| crystal | space group | system | method | remark | result | measured |
|---|---|---|---|---|---|---|
| MgIn2SnO6 | Ibca | - | an optimally tuned hybrid (PBE-based) | - | tuned share of exact exchange at short range 24.0 %; spread of the Wannier function that it's tuned on 1.27 Å² | - |
| Ba2CaWO6(001) surface | I4/m | - | r²SCAN+U | - | surface energy 1.09 J/m2 | - |
| CdZnSeS | R3m | - | an optimally tuned hybrid (PBE-based) | - | tuned share of exact exchange at short range 33.8 %; spread of the Wannier function that it's tuned on 2.95 Å² | - |
| SnGe4Si5 | I-4 | - | DFT-HSE06 | - | net magnetic moment 0.00 μB/atom | - |
| Zr6Al5C9 | P63/mmc | - | r²SCAN+rVV10 | - | shear modulus 159 GPa; Young's modulus 379 GPa | - |
| Bi2Ge2O7 | P21/c | - | DFT-r2SCAN | - | volume 14.7 Å³/atom | - |
| K2TaWO6 | Fm-3m | - | DFT-r2SCAN | - | least plasma energy over polarisations 4.09 eV; ratio of the second-greatest to the greatest of the three principal plasma energies 1; share of sunlight that a flat surface absorbs 47 %; transmittance of daylight through a film 10 nm thick 98 %; plasmonic quality −ε1/ε2 at 633 nm 0.00; reflectance at 633 nm 9 % | - |
| YCu4Si3 | P4/mmm | - | DFT-r2SCAN | - | density 5.96 g/cm³; energy above competing phases 38 meV/atom; cohesive energy 4.59 eV/atom; states at Fermi level 0.29 per eV per atom | - |
| NaH | Fm-3m | - | r²SCAN+rVV10 | - | volume 13.6 Å³/atom | volume = 14.53 Å³/atom (diffraction) |
| 3R-MoS2 | R3m | - | HSE06+D3 | - | formation energy -0.97 eV/atom | MoS2 (P63/mmc): formation enthalpy = -276 kJ/mol |
| SrCo2(AsO4)2 | P-1 | - | r²SCAN+U | - | formation energy -1.84 eV/atom | - |
| CsDySb2Te5 | Pnma | - | DFT-HSE06 | 4f levels left out | computed band gap 1.19 eV | - |
| V7WO16 | Fmmm | double counting: fixed, bands: r2scan, kelvin: 600 | r²SCAN+DMFT at 600 K with a fixed double counting | - | resistivity's change with a tenth of the assumed scattering rate 28 %; paramagnet's power factor at 600 K by DMFT 2.6 μW/(cm K²); paramagnet's electronic thermal conductivity at 600 K by DMFT 5.5 W/(m K) | - |
| Sr3PbO4 | Pm-3m | - | DFT-r2SCAN | - | formation energy -2.52 eV/atom | - |
| Ni3Ge2 | Pmma | - | DFT-r2SCAN | - | shear modulus 83 GPa; Young's modulus 214 GPa | - |
| RbFeN2 | Fd-3m | - | DFT-r2SCAN | - | net magnetic moment 0.00 μB/atom | - |
| GaAlF6 | R-3 | - | r²SCAN, of the electrons alone, at long wavelengths | - | birefringence 0.004; refractive index 1.438 | - |
| TaBO4 | I41/amd | temperature: 300 | DFT-r2SCAN | - | lattice thermal conductivity along c at 300 K by the Boltzmann equation in r2SCAN 52.10 W/(m K) | - |
| VFeRuAl | F-43m | - | DFT-r2SCAN | - | formation energy -0.47 eV/atom | - |
| AlTiCl6 | P-31m | - | r²SCAN+U+rVV10 | - | bulk modulus 16 GPa | - |
| AlSb | F-43m | temperature: 300 | DFT-r2SCAN | - | lattice thermal conductivity along c at 300 K by the Boltzmann equation in r2SCAN 61.50 W/(m K); rise in the lattice thermal conductivity in r2SCAN at 300 K with one isotope of each element 5.7 % | thermal conductivity = 60 W/(m K) (sphalerite, 300 K) |
| YIn11N12(11-20) surface | P3m1 | - | r²SCAN+rVV10 | - | surface energy 1.69 J/m2 | - |
| CuFeS2 | I-42d | - | DFT-r2SCAN | - | volume 18.0 Å³/atom | volume = 18.22 Å³/atom (diffraction) |
| CoSbSe | P213 | - | DFT-r2SCAN | - | computed band gap 0.71 eV | - |
| Be3AlAsTe3 | Pmn21 | - | HSEsol | - | formation energy -0.47 eV/atom | - |
| MgP4 | P41212 | - | r²SCAN+rVV10 | - | density 2.53 g/cm³; cohesive energy 3.61 eV/atom | MgP4 (CdP4 type, P21/c): density = 2.56 g/cm³ (powder, directly measured density) |
| Cs7LiPb8 | Pa-3 | - | r²SCAN+rVV10 | - | computed band gap 1.12 eV | - |
| Rb2ZnAlAs2I | I-4m2 | - | r²SCANh | - | volume 29.3 Å³/atom | - |
| NiAs-type ScTe | P63/mmc | (20-21) surface | DFT-PBEsol | - | work function 3.22 eV | - |
| pyrite-type MgTe2 | Pa-3 | gap: own, wavelength: 1550, thickness: 500 | DFT-r2SCAN | - | computed height of the onset of absorption above the band gap 0.55 eV; computed Kane energy of the transition across the least direct gap 0.00 eV; refractive index at 1550 nm 2.98; birefringence at 1550 nm 0.000 | - |
| Tl4(TeO3)3 | P31 | - | DFT-r2SCAN | - | bulk modulus 14 GPa | - |
| spinel ZnCo2O4 | - | temperature: 300 | Boltzmann equation in PET-MAD, on a structure that the potential relaxed and DFT didn't | - | mean lattice thermal conductivity at 300 K by the Boltzmann equation in a learned potential 51.90 W/(m K); lattice thermal conductivity in its best direction at 300 K by the Boltzmann equation in a learned potential 51.90 W/(m K); lattice thermal conductivity in its worst direction at 300 K by the Boltzmann equation in a learned potential 51.90 W/(m K); ratio of the best direction's lattice thermal conductivity to the worst's at 300 K by the Boltzmann equation in a learned potential 1.00; mean lattice thermal conductivity with one isotope of each element at 300 K by the Boltzmann equation in a learned potential 53.91 W/(m K); mean width of the phonons, as a share of their frequency, at 300 K by the Boltzmann equation in a learned potential 0.35 % | - |